{"formula": "BrFPb", "sg": "P4/nmm", "xc": "GW (G0W0 from PBE)", "computed energy band gap [eV]": 4.0}
{"formula": "O3W", "sg": "Cmcm", "xc": "LDA", "computed energy band gap [eV]": 1.5, "lab value": "O3W (γ, monoclinic I): band gap 2.6 eV (298 K)"}
{"formula": "K2Te", "sg": "Fm-3m", "case": "(110) biaxial strain, ε_∥ = +1%, ε_⊥ = 0", "xc": "rSCAN", "computed energy band gap [eV]": 2.4}
{"formula": "GeMnO3", "sg": "R3c", "case": "at p = 10 GPa", "xc": "HSEsol", "remark": "not the ground state", "computed energy band gap [eV]": 2.7}
{"formula": "cubic Ba2BiO6Ta", "case": "uniaxial strain ε = +0.75% along [001]", "xc": "LAK", "computed energy band gap [eV]": 3.3, "lab value": "Ba2BiO6Ta (R-3): band gap 3.2 eV (film, 40 nm, optical absorption)"}
{"formula": "Sn2CO2", "case": "sheet, +3% biaxial strain in its plane", "xc": "PBEsol", "computed energy band gap [eV]": 0.9}
{"formula": "AgAlAu", "sg": "R3m", "case": "with the lattice vectors of AuAgIn", "xc": "r2SCAN", "computed energy band gap [eV]": 0.0}
{"formula": "Mg4MnO5", "sg": "I4/mmm", "case": "+1% equibiaxial strain in (001)", "xc": "PBEsol", "computed energy band gap [eV]": 0.0}